DFT results

crystal & space group & system & functional & remark & result & lab value \\
\hline
Zn2CdMgO4 & Pm & - & PBE & - & B0 114 GPa & - \\
GaAl3N2As2 & Fmm2 & - & revPBE+D3(BJ) & - & near-Fermi-level density of states (DOS, window half-width ≈ 0.4 eV) 0.147 states/eV per atom; ΔH_mix relative to Ga2NAs (P-4m2) and Al2NAs (P-4m2) -4.709 meV/atom & - \\
matlockite (PbFCl) & P4/nmm & (100) face, 8.1 Å thick & HSE06 & - & theoretical min. direct gap 4.955 eV & bulk PbFCl (P4/nmm): band gap 5.2 eV (single crystal, reflection spectroscopy) \\
SnSSe & P3m1 & 2D sheet, thickness of 2 layers & LAK & doubtful & electron affinity 5.43 eV & - \\
MoWVSi6 & Fmm2 & - & PBE & - & a-axis length 4.526 Å; unit-cell parameter b 7.853 Å; c lattice constant 13.56 Å & - \\
β-quartz GeO2 & P6222 & - & MACE-MPA-0 (machine-learned potential) & - & V/N 16.8 A^3/atom & GeO2 (P42/mnm): volume 9.21 Å³/atom (diffraction) \\
(010) ScYN2 surface & C2/m & 8.3 Å thick & PBEsol & - & average nearest-neighbour interatomic distance 2.175 Å; separation of the film's two opposite outermost atomic planes 6.595 Å; minimum interatomic distance 2.043 Å & - \\
9R Li & R-3m & Au substituting for Li (site 1 of 2), 1 in 48 & PBEsol & - & a-axis length 3.043 Å; c lattice constant 22.24 Å; mean distance between the dopant and its 12 nearest neighbours 2.864 Å; change in average atomic volume -2.851 % & - \\
Al3PAs2 & P3m1 & neutral vacancy on the Al sublattice (V_Al) (next to 3 As and 1 P), relative to the pure elements, supercell of 24 atoms & WC & doubtful & defect formation enthalpy ΔHf 3.93 eV & - \\
spinel Ga2CdO4 & Fd-3m & - & PBE & - & calculated density 6.303 g/cm^3; average nearest-neighbour interatomic distance 2.056 Å; a-axis length 8.732 Å; mean interatomic distance between gallium and its 6 nearest neighbouring atoms 2.039 Å & density 6.62 g/cm³ (spinel, X-ray density), a = 8.59 Å (spinel) \\
CuSnO2 & P4/nmm & - & PBEsol & - & a-axis length 3.801 Å; c lattice constant 8.768 Å; calculated density 5.618 g/cm^3; average nearest-neighbour interatomic distance 2.089 Å; minimum interatomic distance 1.951 Å & - \\
InGaZnO4 & R3m & Al substituting for Ga, 1 in 4 & PBE & - & a-axis length 3.344 Å; c lattice constant 26.10 Å; mean distance between the dopant and its 5 nearest neighbours 1.892 Å; change in average atomic volume -1.188 % & - \\
InAlO3 & R3c & neutral vacancy on the In sublattice (V_In), relative to the pure elements, supercell of 40 atoms & LDA & doubtful: it includes the strain energy of another functional's geometry & defect formation enthalpy ΔHf 8.97 eV & - \\
PdTe2 & - & (10-10)-oriented slab, t ≈ 11 Å, outermost Te atoms replaced with S & WC & - & work function φ 5.27 eV & - \\
L21 AlFeCo2 & - & Ni replacing Fe (Ni_Fe), substituted fraction x = 1/8 & PBE & - & a-axis length 5.694 Å; mean distance between the dopant and its 8 nearest neighbours 2.465 Å; change in average atomic volume -0.181 % & - \\
gamma-InSe & R3m & S substituting for Se (site 1 of 2), 1 in 14 & HSE06@PBE & - & theoretical maximum gap around the Fermi energy 0.822 eV; theoretical energy gap between occupied and unoccupied states 0.822 eV & undoped InSe (γ, R3m): band gap 1.25 eV (single crystal, 298 K, PL peak energy, exfoliated multilayer flake about 20 nm thick, photoluminescence) \\
SnPb3O4 & I4mm & sheet, 2 layers & r2SCAN & - & theoretical min. direct gap 1.809 eV & - \\
Pd2PtFe3 & P4/mmm & - & PET-OMat-S (machine-learned potential) & - & B0 154 GPa & - \\
AlB2 & - & (10-11)-oriented slab, t ≈ 12 Å, outermost Al atoms replaced with Zr & PBE & - & near-Fermi-level density of states (DOS, window half-width ≈ 0.2 eV) 0.203 states/eV per atom & - \\
Ti2Zr4HfN7 & Cm & - & SevenNet-l3i5 (machine-learned potential) & - & formation energy from the elements -1.71 eV/atom & - \\
TiScN2 & Pmmn & - & MACE-MPA-0 (machine-learned potential) & - & V/N 10.4 A^3/atom & - \\
Sn2ZrHfBa4O12 & I4/mmm & - & PBE & - & average electronic part of the relative permittivity 4.726 & - \\
FeB4 & Pnnm & (001) surface, 9.0 Å film & PBE & doubtful & surface energy 2.48 J m-2 & - \\
ScAl3C3 & P63/mmc & neutral H interstitial, 56-atom cell & PBE & - & largest host-atom relaxation distance 0.381 Å & - \\
(001) SnSc2O5 surface & Cmcm & 10.4 Å thick & LDA & - & valence band maximum below the vacuum level 5.68 eV & - \\
BiLiCl4 & C2/m & 2D sheet, number of layers: 1 & PBE+D3 & - & valence band maximum below the vacuum level 7.47 eV & - \\
hexagonal WSi2 & P6222 & - & PBEsol & - & formation energy from the elements -0.38 eV/atom & WSi2 (I4/mmm): formation enthalpy -22.168 kcal/mol (298 K) \\
(010) Ta2O5 surface & Cmmm & 6.6 Å thick & vdW-DF-cx & - & electron affinity 3.77 eV & Ta2O5 (phase not stated): electron affinity 3.3 eV \\
HgCd2STe2 & Imm2 & - & SCAN & - & theoretical bandgap 0.23 eV & - \\
(010) CdMg4O5 surface & Immm & 8.8 Å thick & HSE06 & - & valence band maximum below the vacuum level 6.01 eV & - \\
beta-Si3N4 & P63/m & - & r²SCAN+D3(BJ) & - & theoretical maximum gap around the Fermi energy 5.016 eV; theoretical energy gap between occupied and unoccupied states 5.016 eV & Si3N4 (amorphous): band gap 5.0 eV (298 K) \\
vacancy-ordered double perovskite Rb2TeCl6 & Fm-3m & (111) surface, 18.3 Å film & HSE06@PBE & - & theoretical min. direct gap 3.556 eV & - \\